{"compound": "h-LiMnBO3", "system": "neutral fluorine in an interstitial position, 36-site supercell", "method": "HSE12s", "remark": "not the ground state", "calculated widest gap in the density of states around E_F [eV]": 2.817, "calculated occupied-unoccupied gap [eV]": 2.817, "total spin moment per cell [Bohr magnetons]": 29, "maximum spin magnetic moment on a single atom [Bohr magnetons]": 4.396}
{"compound": "Zr3S5Te", "system": "antimony replacing sulfur (site 1 of 2) in a sheet, substitution level 1/20", "method": "HSE06", "calculated widest gap in the density of states around E_F [eV]": 0.818, "calculated occupied-unoccupied gap [eV]": 0.000}
{"compound": "La4N2O3", "space_group": "C2/m, no. 12", "method": "PBEsol+D3(BJ)", "calculated widest gap in the density of states around E_F [eV]": 1.579, "calculated occupied-unoccupied gap [eV]": 1.579}
{"compound": "RbNa2AuO2", "space_group": "Pnnm", "system": "Li substituting for Na, 1 in 16", "method": "DD-RSH-CAM", "calculated widest gap in the density of states around E_F [eV]": 5.204, "calculated occupied-unoccupied gap [eV]": 5.204}
{"compound": "TlAsTe2", "space_group": "R3m", "system": "neutral As-on-Te antisite (site 1 of 2), 28-atom cell", "method": "HSE06", "calculated widest gap in the density of states around E_F [eV]": 0.624, "calculated occupied-unoccupied gap [eV]": 0.000, "experimental value": "undoped TlAsTe2 (amorphous): optical gap 0.62 eV (300 K)"}
{"compound": "K3Na3Bi2", "space_group": "P3m1, no. 156", "system": "cesium replacing potassium (next to 4 Bi, 1 K and 6 Na), substitution level 1/12", "method": "HSE06", "calculated widest gap in the density of states around E_F [eV]": 0.305, "calculated occupied-unoccupied gap [eV]": 0.305}
{"compound": "TlMo2O2Cl7", "space_group": "P-1, no. 2", "system": "neutral thallium on the molybdenum site (5-fold site), 24-site supercell", "method": "TM", "remark": "doubtful", "calculated widest gap in the density of states around E_F [eV]": 0.579}
{"compound": "SrCa2As2", "space_group": "P-3m1, no. 164", "system": "bismuth replacing calcium, substitution level 1/12", "method": "r²SCAN0", "remark": "doubtful", "calculated widest gap in the density of states around E_F [eV]": 1.011, "calculated occupied-unoccupied gap [eV]": 1.011, "total spin moment per cell [Bohr magnetons]": 1}
{"compound": "Li2S", "space_group": "Pnma", "system": "neutral Li vacancy (3-fold site), 48-atom cell", "method": "WC", "calculated widest gap in the density of states around E_F [eV]": 3.927, "calculated occupied-unoccupied gap [eV]": 0.000}
{"compound": "Rb2Sr4Bi2O9F", "space_group": "Pmmm, no. 47", "system": "mid pair", "method": "HSE06", "calculated widest gap in the density of states around E_F [eV]": 1.696}
{"compound": "Sc2MnTeO8", "space_group": "Cmmm, no. 65", "system": "selenium replacing tellurium, substitution level 1/4", "method": "HSE06", "calculated widest gap in the density of states around E_F [eV]": 2.187, "calculated occupied-unoccupied gap [eV]": 2.187, "total spin moment per cell [Bohr magnetons]": 12, "maximum spin magnetic moment on a single atom [Bohr magnetons]": 2.785}
{"compound": "BaHf2O5", "space_group": "C2/m", "system": "Pb substituting for Ba (12-fold site), 1 in 6", "method": "HSE06", "calculated widest gap in the density of states around E_F [eV]": 5.253, "calculated occupied-unoccupied gap [eV]": 5.253}
{"compound": "pseudowollastonite-type SrSiO3", "system": "nickel replacing silicon (site 2 of 2), substitution level 1/6", "method": "PBEsol", "calculated widest gap in the density of states around E_F [eV]": 2.687, "calculated occupied-unoccupied gap [eV]": 0.437}
{"compound": "BaSr2O3", "space_group": "Immm, no. 71", "system": "calcium replacing barium, 20% Ca doping", "method": "GW (G0W0 from r²SCAN)", "calculated widest gap in the density of states around E_F [eV]": 4.336, "calculated occupied-unoccupied gap [eV]": 4.336}
{"compound": "Ga3Al4P4As3", "space_group": "R3m, no. 160", "system": "sulfur replacing phosphorus (site 2 of 4), substitution level 1/12", "method": "HSE06", "calculated widest gap in the density of states around E_F [eV]": 1.451, "calculated occupied-unoccupied gap [eV]": 0.000}
{"compound": "α-TeO2", "space_group": "P41212", "system": "Ca substituting for Te, 1 in 8", "method": "HSE06", "calculated widest gap in the density of states around E_F [eV]": 2.953, "calculated occupied-unoccupied gap [eV]": 2.953, "experimental value": "undoped TeO2 (P41212): optical gap 3.5 eV"}
{"compound": "ScGa5N6", "space_group": "P3m1, no. 156", "method": "HSE06", "calculated widest gap in the density of states around E_F [eV]": 3.334, "calculated occupied-unoccupied gap [eV]": 3.334}
{"compound": "t-LaVO4", "method": "HSE06", "calculated widest gap in the density of states around E_F [eV]": 4.546, "calculated occupied-unoccupied gap [eV]": 4.546, "experimental value": "LaVO4 (monoclinic monazite, P21/c): band gap 3.5 eV (powder)"}
{"compound": "ZnSiPAs", "space_group": "I212121, no. 24", "system": "bismuth replacing phosphorus, substitution level 1/8", "method": "HSE12", "calculated widest gap in the density of states around E_F [eV]": 1.851, "calculated occupied-unoccupied gap [eV]": 1.851}
{"compound": "ScInN2", "space_group": "R3m", "system": "Si substituting for N (site 1 of 8), 1 in 24", "method": "HSE12s", "calculated widest gap in the density of states around E_F [eV]": 0.534, "calculated occupied-unoccupied gap [eV]": 0.000, "total spin moment per cell [Bohr magnetons]": 1, "maximum spin magnetic moment on a single atom [Bohr magnetons]": 0.342}
{"compound": "Li2MoOF5", "space_group": "Cm, no. 8", "system": "neutral fluorine vacancy defect (site 2 of 3), 27-site supercell", "method": "PBEsol", "calculated widest gap in the density of states around E_F [eV]": 3.206, "calculated occupied-unoccupied gap [eV]": 0.370}
{"compound": "MgGaAlO4", "space_group": "C2/m", "system": "neutral Al-on-Mg antisite, 42-atom cell", "method": "HSE06", "calculated widest gap in the density of states around E_F [eV]": 4.942, "calculated occupied-unoccupied gap [eV]": 0.000}
{"compound": "Tl4ZrS4", "space_group": "C2/m, no. 12", "system": "cesium replacing thallium (4-fold site), substitution level 1/12", "method": "HSE06", "calculated widest gap in the density of states around E_F [eV]": 1.951, "calculated occupied-unoccupied gap [eV]": 1.951}
{"compound": "HfZr3S4Se4", "space_group": "P3m1, no. 156", "system": "neutral sulfur vacancy defect (next to 1 Hf and 2 Zr), 36-site supercell", "method": "HSE06+D3(BJ)", "calculated widest gap in the density of states around E_F [eV]": 1.548, "calculated occupied-unoccupied gap [eV]": 0.000}